DFT results

Task: estimate the PBE+D3(BJ) result for Mo2WNbS8 in P3m1, no. 156 (remark: doubtful: the average over energy may be far from the value at the Fermi level itself, and can even change the other way).
Answer: electronic DOS in a window of about ±0.4 eV centered on the Fermi energy 0.189 states/eV per atom

Task: estimate the r2SCAN+rVV10 result for ScB5P6 in Amm2, no. 38 (remark: doubtful: it relaxed to a cell whose proportions differ from the given one's by over 8%).
Answer: electronic DOS in a window of about ±0.4 eV centered on the Fermi energy 0.144 states/eV per atom

Q: What does GGA-PBE give for VMo2Zr3N6 in P3m1, no. 156?
A: The electronic DOS in a window of about ±0.4 eV centered on the Fermi energy is 0.464 states/eV per atom, the spin polarization around the Fermi energy is 1.13 % and the highest spin magnetic moment among all atomic sites is 0.373 μB.

Q: What does GGA-PBE give for In6PAs3Sb2 in P3m1, no. 156 (+2.4% (0001) biaxial strain)?
A: The electronic DOS in a window of about ±0.4 eV centered on the Fermi energy is 0.513 states/eV per atom, the elastic strain energy is 6.427 meV per atom and the average in-plane normal stress (+ tensile, − compressive) is 1.694 GPa.

Q: What does DFT-LDA give for Mo3ReS8 in P-6m2 (at 1.5 GPa)?
A: The electronic DOS in a window of about ±0.4 eV centered on the Fermi energy is 0.246 states/eV per atom.

Q: What does GGA-PBE give for GaFe2 in Cmmm, no. 65?
A: The electronic DOS in a window of about ±0.4 eV centered on the Fermi energy is 0.673 states/eV per atom and the highest spin magnetic moment among all atomic sites is 2.211 μB.

Q: What does r2SCAN meta-GGA give for Al7Pt3MoW in P312, no. 149?
A: The electronic DOS in a window of about ±0.4 eV centered on the Fermi energy is 0.395 states/eV per atom.

Q: What does WC give for Ni6PtFe in Cmcm, no. 63 (+1.5% (010) biaxial strain)?
A: The electronic DOS in a window of about ±0.4 eV centered on the Fermi energy is 1.193 states/eV per atom, the spin polarization around the Fermi energy is -51.96 % and the highest spin magnetic moment among all atomic sites is 2.884 μB.

Q: What does WC give for orthorhombic NiTiSi (+1.5% (001) biaxial strain)?
A: The electronic DOS in a window of about ±0.4 eV centered on the Fermi energy is 0.561 states/eV per atom.

Q: What does vdW-DF-cx give for CoAgAs4 in P21/c?
A: The electronic DOS in a window of about ±0.4 eV centered on the Fermi energy is 0.475 states/eV per atom.

Task: estimate the GGA-PBE result for CuGe2Sn3O6 in P4mm (remark: doubtful).
Answer: electronic DOS in a window of about ±0.4 eV centered on the Fermi energy 0.136 states/eV per atom and spin polarization around the Fermi energy -3.66 %

Task: estimate the GGA-PBEsol result for ZrSi5C3Ge3 in Pm, no. 6 (P = 16 GPa).
Answer: electronic DOS in a window of about ±0.4 eV centered on the Fermi energy 0.252 states/eV per atom

Task: estimate the r2SCAN meta-GGA result for rutile VO2 in P42/mnm.
Answer: electronic DOS in a window of about ±0.4 eV centered on the Fermi energy 0.467 states/eV per atom, spin polarization around the Fermi energy 99.60 % and highest spin magnetic moment among all atomic sites 0.902 μB

Task: estimate the GGA-PBEsol result for W2GeSi3 in C2/m (+0.5% uniaxial strain along [100]).
Answer: electronic DOS in a window of about ±0.4 eV centered on the Fermi energy 0.166 states/eV per atom, elastic strain energy 0.506 meV per atom and longitudinal stress in uniaxial tension (+) or compression (−) 2.329 GPa

Q: What does DFT-LDA give for ordered Al1.5Ga1.5N2Sb in P3m1, no. 156?
A: The electronic DOS in a window of about ±0.4 eV centered on the Fermi energy is 0.184 states/eV per atom.

Task: estimate the GGA-PBE result for ordered Sn0.5Ge0.25Si0.25 in Cm, no. 8.
Answer: electronic DOS in a window of about ±0.4 eV centered on the Fermi energy 0.071 states/eV per atom

Task: estimate the GGA-PBEsol result for Hf2WTiO8 in C2/m (+1.6% biaxial strain in the (010) plane, other dimensions held) (remark: doubtful).
Answer: electronic DOS in a window of about ±0.4 eV centered on the Fermi energy 0.534 states/eV per atom

Q: What does DFT-LDA give for ordered Sn1.5Ge0.5C in P3m1, no. 156?
A: The electronic DOS in a window of about ±0.4 eV centered on the Fermi energy is 0.207 states/eV per atom.

Q: What does WC give for Fe3C2Ge in P6_3/mmc, no. 194 (constrained to the Ti3C2Ge lattice)?
A: The electronic DOS in a window of about ±0.4 eV centered on the Fermi energy is 0.850 states/eV per atom, the spin polarization around the Fermi energy is -31.74 % and the highest spin magnetic moment among all atomic sites is 1.697 μB.

Q: What does GGA-PBE give for W3Nb3C5 in Cm, no. 8 (-1.6% (001) biaxial strain)?
A: The electronic DOS in a window of about ±0.4 eV centered on the Fermi energy is 0.439 states/eV per atom, the elastic strain energy is 8.889 meV per atom and the average in-plane normal stress (+ tensile, − compressive) is -7.093 GPa.

Task: estimate the GGA-PBEsol result for NiMn3N in P-4m2, no. 115.
Answer: electronic DOS in a window of about ±0.4 eV centered on the Fermi energy 0.905 states/eV per atom and highest spin magnetic moment among all atomic sites 2.137 μB

Q: What does GGA-PBEsol give for Mo5B2Si (T2)?
A: The electronic DOS in a window of about ±0.4 eV centered on the Fermi energy is 0.619 states/eV per atom.

Q: What does GGA-PBEsol give for Ni4Pt3CoSi8 in Cm, no. 8 (ε_[001] = -0.5%, uniaxial)?
A: The electronic DOS in a window of about ±0.4 eV centered on the Fermi energy is 0.280 states/eV per atom, the elastic strain energy is 0.189 meV per atom and the longitudinal stress in uniaxial tension (+) or compression (−) is -0.943 GPa.

Q: What does vdW-DF-C09 give for L10 PdFe in P4/mmm, no. 123 (FM state)?
A: The electronic DOS in a window of about ±0.4 eV centered on the Fermi energy is 0.732 states/eV per atom, the spin polarization around the Fermi energy is -60.03 % and the highest spin magnetic moment among all atomic sites is 2.853 μB.
When PdFe (P4/mmm) is measured, the ordered moment is 3.01 μB (for Fe, extrapolated from room temperature to 0 K, by neutron diffraction).